Simulation summary

Compound	Space group	System	experimental value	Method	Remark	Result
CdZnSe<sub>2</sub>	R3m	ε<sub>biax</sub> = +1.5% in the (0001) plane	-	Stillinger-Weber (force field)	without LO-TO splitting	highest-frequency Γ mode without LO–TO splitting 312 cm⁻¹
simple cubic Sn	-	-	Sn (I41/amd): volume = 27.05 Å³/atom (diffraction)	PBEsol+D3(BJ)	-	mean atomic volume 26.6 A^3/atom
CoCu<sub>2</sub>	I4/mmm	-	-	GGA-PBEsol	without LO-TO splitting	highest-frequency Γ mode without LO–TO splitting 254 cm⁻¹
CaMg<sub>2</sub>Bi<sub>2</sub>	P-3m1	-	volume = 29.57 Å³/atom (173 K, diffraction)	GGA-PBEsol	-	mean atomic volume 29.5 A^3/atom
Ti<sub>2</sub>CN	P-6m2	-	-	GGA-PBE	-	near-Fermi-level density of states (DOS, window half-width ≈ 0.2 eV) 0.368 states/eV per atom
LuScO<sub>3</sub>	P3m1	-	-	GGA-PBEsol	without LO-TO splitting	highest-frequency Γ mode without LO–TO splitting 545 cm⁻¹
TiVGe<sub>4</sub>	F222	-	-	GGA-PBEsol	-	mean atomic volume 14.9 A^3/atom
CeNO<sub>4</sub>	Cmcm	-	-	MACE-MPA-0 (machine-learned potential)	-	VRH shear modulus G 19.42 GPa; Young's modulus (Voigt–Reuss–Hill average) 51.37 GPa; Poisson's ratio (Voigt–Reuss–Hill average) 0.323; v<sub>L</sub> (polycrystal) 4.609 km s⁻¹; isotropic aggregate V<sub>S</sub> 2.357 km s⁻¹; Debye characteristic temperature from elastic data 304.1 K
InYAl<sub>2</sub>N<sub>4</sub>	P3m1	-	-	HSE	-	calculated E<sub>gap</sub> 2.47 eV
In3Al2BAs6	Cm	-	-	GGA-PBE	-	density ρ 4.844 g/cm^3; mean nearest-neighbor separation 2.403 angstrom; unit cell dimension a 21.52 angstrom; lattice parameter b 4.073 angstrom; c 6.716 angstrom; angle between the a and c axes of the conventional cell 90.05 deg
LaSe	Fm-3m	lattice fixed to that of LaTe	unstrained LaSe (NaCl type, Fm-3m): Debye temperature = 231 K (calorimetric, from specific heat at helium temperatures)	GGA-PBE	-	second-order elastic constant C<sub>44</sub> 10.64 GPa; Poisson's ratio (Voigt–Reuss–Hill average) 0.257; v<sub>L</sub> (polycrystal) 2.970 km s⁻¹; isotropic aggregate V<sub>S</sub> 1.700 km s⁻¹; Debye characteristic temperature from elastic data 172.9 K
LaYTa<sub>2</sub>O<sub>8</sub>	P2	-	-	GGA-PBE	-	unit cell dimension a 5.242 angstrom; lattice parameter b 5.671 angstrom; c 5.427 angstrom; density ρ 7.437 g/cm^3; mean nearest-neighbor separation 2.005 angstrom; angle between the a and c axes of the conventional cell 96.59 deg
TiTaAl<sub>6</sub>	Cmmm	-	-	WC	-	near-Fermi-level density of states (DOS, window half-width ≈ 0.2 eV) 0.295 states/eV per atom
SnGeSe<sub>2</sub>	Pm	-	-	DFT-LDA	-	mean atomic volume 24.0 A^3/atom
Si<sub>4</sub>C<sub>3</sub>Ge	P-43m	-	-	DFT-LDA	-	E<sub>f</sub> 0.19 eV per atom
cubic WO<sub>3</sub>	-	ε<sub>biax</sub> = +1.6% in the (110) plane, all other strains zero	-	PET-OMat-S (machine-learned potential)	without LO-TO splitting	highest-frequency Γ mode without LO–TO splitting 570 cm⁻¹